| formula | symmetry | functional | shear modulus μ [GPa] | Young's modulus of elasticity [GPa] | Poisson's ratio | density [g/cm^3] | bulk modulus [GPa] | elastic anisotropy index Aᵁ | experiment |
|---|---|---|---|---|---|---|---|---|---|
| tetragonal MnRh<sub>9</sub>V<sub>2</sub> | P4/mmm | DFT (r2SCAN) | 148 | 372 | 0.25 | 11.1 | 252 | 0.40 | - |
| Co5Ga6 | Immm | DFT (r2SCAN) | 79.1 | 202 | 0.28 | 8.68 | 153 | 0.62 | - |
| tetragonal As<sub>2</sub>Ni<sub>4</sub>Tb | P4<sub>2</sub>/mnm | DFT (r2SCAN) | 69.9 | 183 | 0.31 | 9.28 | 160 | 0.21 | - |
| orthorhombic BaFe<sub>2</sub>NdO<sub>5</sub> | Pmma | r2SCAN+U | 60.5 | 158 | 0.31 | 6.43 | 133 | 0.83 | - |
| YNiAuSi2 | I-4m2 | DFT (r2SCAN) | 63.5 | 165 | 0.30 | 8.06 | 137 | 0.20 | - |
| monoclinic O<sub>7</sub>Si<sub>2</sub>Y<sub>2</sub> | P2<sub>1</sub>/m | DFT (r2SCAN) | 64.3 | 165 | 0.28 | 4.00 | 126 | 0.87 | O7Si2Y2 (C2/m): shear modulus 65 GPa, Young's modulus 170 GPa, Poisson's ratio 0.32; O7Si2Y2 (phase not stated): density 4.06 g/cm³; O7Si2Y2 (γ, P21/c): bulk modulus 112 GPa (ceramic) |
| NaSr3Y(PO4)3F | P-3 | DFT (r2SCAN) | 40.6 | 105 | 0.29 | 4.03 | 81.9 | 0.42 | - |
| Ni2Rh2Zn | C2/m | DFT (r2SCAN) | 83.2 | 220 | 0.32 | 10.4 | 206 | 1.0 | - |
| orthorhombic Bi<sub>2</sub>La<sub>3</sub>Sb | Immm | r2SCAN+rVV10 | 31.6 | 79.4 | 0.26 | 7.39 | 54.4 | 1.6 | - |
| tetragonal AlTi<sub>9</sub>Zn<sub>2</sub> | P4/mmm | DFT (r2SCAN) | 61.8 | 156 | 0.26 | 5.01 | 108 | 0.40 | - |
| monoclinic Al<sub>2</sub>Cl<sub>8</sub>Ti | P2<sub>1</sub>/c | r2SCAN+U+rVV10 | 6.7 | 16.9 | 0.26 | 2.25 | 11.0 | 2.0 | - |
| tetragonal BrOPr | P4/nmm | DFT (r2SCAN) | 23.1 | 56.3 | 0.22 | 6.06 | 11.4 | 15 | - |
| hexagonal Ga<sub>5</sub>IrY<sub>3</sub> | P-62m | DFT (r2SCAN) | 64.9 | 159 | 0.22 | 7.57 | 95.1 | 0.23 | - |
| tetragonal CuInNi<sub>2</sub> | I4/mmm | DFT (r2SCAN) | 58.9 | 158 | 0.34 | 9.51 | 162 | 1.5 | - |
| Pr3AlN | Pm-3m | r2SCAN+rVV10 | 56.0 | 136 | 0.22 | 6.06 | 80.5 | 0.11 | - |
| Sc4GeC2S | P-6m2 | DFT (r2SCAN) | 85.8 | 208 | 0.21 | 3.98 | 119 | 0.04 | - |
| Ti6O2N | P-31m | DFT (r2SCAN) | 102 | 263 | 0.28 | 5.08 | 204 | 0.33 | - |
| orthorhombic Ba<sub>3</sub>Pd<sub>4</sub>Si<sub>4</sub> | Immm | DFT (r2SCAN) | 28.0 | 74.6 | 0.33 | 6.28 | 74.4 | 0.02 | - |
| tetragonal CaGaIr<sub>2</sub>P | P4/nmm | DFT (r2SCAN) | 57.9 | 155 | 0.34 | 10.4 | 164 | 0.64 | - |
| hexagonal Ag<sub>2</sub>Ba | P6/mmm | DFT (r2SCAN) | 16.3 | 42.5 | 0.31 | 6.57 | 34.4 | 0.32 | - |
| monoclinic BiGaO<sub>6</sub>Sr<sub>3</sub> | P2<sub>1</sub>/c | DFT (r2SCAN) | 50.3 | 126 | 0.25 | 6.26 | 81.7 | 0.20 | - |
| rhombohedral BaF<sub>6</sub>Ge | R-3m | DFT (r2SCAN) | 27.6 | 71.9 | 0.30 | 4.87 | 59.8 | 0.64 | density 4.56 g/cm³ |
| trigonal AgF<sub>6</sub>YZn | P-31c | DFT (r2SCAN) | 13.3 | 36.6 | 0.37 | 4.63 | 37.4 | 1.6 | - |
| orthorhombic Au<sub>2</sub>Ga<sub>4</sub>SrY | Amm2 | DFT (r2SCAN) | 48.0 | 121 | 0.26 | 8.80 | 82.2 | 0.29 | - |
| hexagonal AsBiC<sub>2</sub>Zr<sub>4</sub> | P-6m2 | DFT (r2SCAN) | 77.0 | 196 | 0.27 | 7.92 | 142 | 0.11 | - |
| orthorhombic AgFO<sub>2</sub> | Cmcm | r2SCAN+rVV10 | 8.7 | 22.4 | 0.28 | 5.09 | 15.2 | 5.3 | - |
| NiGa2CrO6 | C2/c | r2SCAN+U | 73.9 | 195 | 0.32 | 5.48 | 179 | 0.49 | - |
| tetragonal NiRhSi<sub>2</sub>Y | I-4m2 | DFT (r2SCAN) | 80.0 | 204 | 0.28 | 6.55 | 152 | 0.17 | - |
| trigonal GaNi<sub>4</sub>SbZr<sub>2</sub> | P-3m1 | DFT (r2SCAN) | 73.8 | 192 | 0.30 | 8.35 | 160 | 0.08 | - |
| Cu2Au2Zn | C2/m | DFT (r2SCAN) | 29.1 | 82.0 | 0.41 | 13.5 | 148 | 2.3 | - |
| cubic C<sub>3</sub>NZr<sub>4</sub> | Pm-3m | DFT (r2SCAN) | 184 | 440 | 0.20 | 6.72 | 241 | 0.01 | - |
| orthorhombic Cr<sub>3</sub>O<sub>12</sub>Y<sub>2</sub> | Fddd | DFT (r2SCAN) | 31.1 | 81.8 | 0.32 | 3.69 | 72.8 | 2.3 | - |